With r²SCAN, we obtain for ordered Mg0.75Zn0.25Au (110) in P4/mmm (4.6 Å film) a density of states N(E) averaged over approximately E_F ± 0.2 eV of 0.381 states/eV per atom.
Calculations on a thin (110)-oriented layer of NbAu2Ag (about 8 Å thick, with Cu for the outermost Ag) with r²SCAN (remark: doubtful) yield a density of states N(E) averaged over approximately E_F ± 0.2 eV of 0.773 states/eV per atom.
Calculations on Zn substituting for Co in Zr3Co4Ge4 in C2/m (1 in 12) with GGA-PBEsol (remark: doubtful: it relaxed to a cell whose proportions differ from the given one's by over 8%) yield a substitution energy E_sub of 0.47 eV.
Calculations on a thin (11-20)-oriented layer of HfZrBiSb (about 10 Å thick) with HSE yield a computed bandgap energy of 0.00 eV.
With PET-OMat-S (machine-learned potential), we obtain for the (001) surface of ScTiNi in Pnma (3.7 Å film) a surface energy γ of 1.44 J/m2.
Calculations on a N substitutional on S (site 2 of 8) in BeCdZn2S4 in Cm (6.25% N) with r²SCAN yield a cell length a of 25.08 Å, a lattice parameter b of 3.720 Å, a lattice constant c of 6.509 Å, an average of the 4 shortest interatomic distances from the doping site of 1.966 Å and a relative change in volume per atom of -3.661 %.
With r²SCAN, we obtain for the (100) surface of SrRhPdP2 in I-4m2 (6.2 Å film) a density of states N(E) averaged over approximately E_F ± 0.2 eV of 0.509 states/eV per atom.
Calculations on a P substitutional on O (site 3 of 4) in LiHZnCO4 in Pmn2_1 (1 in 16) with DD-RSH-CAM yield a computed E_LUMO − E_HOMO of 4.268 eV, a total spin magnetic moment of the cell of 1 Bohr magnetons and a largest atomic spin magnetic moment of 0.380 Bohr magnetons.
Calculations on a neutral Al vacancy (next to 8 Al and 6 Cr) in Cr3Al4 in I4/mmm (35-atom cell) with rVV10 yield a largest atomic spin magnetic moment of 1.930 Bohr magnetons.
With GGA-PBEsol, we obtain for VRuAg2 (100) in P4/nmm (8.8 Å film) an electron work function of 4.31 eV.
With HSE, we obtain for Bi2O2Se in C2/c a shortest interatomic distance of 2.151 Å.
With PET-OMat-S (machine-learned potential), we obtain for a Mn substitutional on Cu (site 3 of 3) in Ca2Cu4AlGe3 in C222 (1 in 12) a substitution energy E_sub of 0.69 eV.
With HSE, we obtain for Cs2TaOCl5 in I4mm a computed largest spacing between adjacent energy levels near the Fermi level of 4.098 eV and a computed E_LUMO − E_HOMO of 4.098 eV.
Calculations on cobalt antimonate in P-31m with r²SCAN (remark: not the ground state) yield a net spin moment of 0.33 μB per atom.
With rMS-RPBEl, we obtain for a neutral Sn-on-Zr antisite defect (4-fold site) in Zr6AuSn2 in P31m (27-atom cell) a density of states N(E) averaged over approximately E_F ± 0.4 eV of 0.849 states/eV per atom.
Calculations on a Mo substitutional on Bi (site 1 of 2) in La8SnBi4Te3 in R-3m (1 in 8) with GGA-PBEsol yield a substitution energy E_sub of 5.37 eV.
With PET-MAD-S 1.6 (machine-learned potential), we obtain for Pd6CuAl2 in Fmmm a mean atomic volume of 14.2 A^3/atom.
Calculations on Fe substituting for Cu (site 1 of 6) in Co2NiCu3 in P3m1 (16.7% Fe) with r2SCAN+rVV10 yield a density of states N(E) averaged over approximately E_F ± 0.4 eV of 0.738 states/eV per atom, a near-E_F spin polarization of -57.70 %, a total spin magnetic moment of the cell of 11.24 Bohr magnetons and a largest atomic spin magnetic moment of 2.827 Bohr magnetons.
Calculations on Ta3V2Ni in Cmmm with r²SCAN yield a density of states N(E) averaged over approximately E_F ± 0.4 eV of 1.105 states/eV per atom and a mixing energy relative to V5Ni and Ta5Ni in the Cmmm structure of -21.55 meV atom⁻¹.
With LDA, we obtain for an isolated sheet of CdCl2-type nickel dioxide (1 layer) an electron affinity χ of 7.06 eV.
Calculations on In substituting for Pt in VPt2Se6 in P-31m (25% In) with rVV10 yield a density of states N(E) averaged over approximately E_F ± 0.4 eV of 0.562 states/eV per atom, a near-E_F spin polarization of 46.29 %, a total spin magnetic moment of the cell of 2.214 Bohr magnetons and a largest atomic spin magnetic moment of 1.408 Bohr magnetons.
With GGA-PBEsol, we obtain for orthorhombic Pt3Si (001) (5.5 Å film) a computed bandgap energy of 0.00 eV.
With GGA-PBEsol, we obtain for a Cd substitutional on Mn in MoMnFeAl in F-43m (1 in 8) a density of states N(E) averaged over approximately E_F ± 0.4 eV of 0.582 states/eV per atom.
Calculations on Pt2Zn4AlSi in P-6m2 with PET-OMAD-S (machine-learned potential) yield a G_Hill of 46.51 GPa, an isotropic Young's modulus in the Voigt–Reuss–Hill (VRH) scheme of 124.9 GPa, a C11 of 228.7 GPa, a C12 of 128.9 GPa, a C13 of 65.51 GPa and a C33 of 225.2 GPa.
With r2SCAN+D3(BJ), we obtain for a neutral Cu interstitial in NaAg2SbBr6 in R3 (30-atom cell, from the pure elements) an E_f of 1.75 eV.
Calculations on L12 TaRh3 with GGA-PBEsol yield a mean atomic volume of 14.2 A^3/atom. Measurements on TaRh3 (Pm-3m) find a volume of 14.38 Å³/atom (diffraction).
Calculations on a neutral Ba vacancy (13-fold site) in Ba7Al10 in R-3m (34-atom cell) with r2SCAN+rVV10 yield a density of states N(E) averaged over approximately E_F ± 0.4 eV of 0.463 states/eV per atom.
With LDA (VWN), we obtain for rock-salt niobium carbide a density of states N(E) averaged over approximately E_F ± 0.4 eV of 0.373 states/eV per atom.
With SevenNet-l3i5 (machine-learned potential), we obtain for the (001) surface of YGaF6 in Fm-3m (4.1 Å film) a surface energy γ of 0.75 J/m2.
Calculations on BaGeOsO6 in P312 with HSE yield a computed E_LUMO − E_HOMO of 1.430 eV.
With GGA-PBEsol, we obtain for Sb substituting for Si (4-fold site) in Mo2CoNiSi2 in R3m (1 in 8) a density of states N(E) averaged over approximately E_F ± 0.4 eV of 0.951 states/eV per atom.
With r²SCAN, we obtain for Zn substituting for Cd in KCdCl3 in Imma (1 in 6) (remark: doubtful: it includes the strain energy of another functional's geometry) a substitution energy E_sub of 0.24 eV.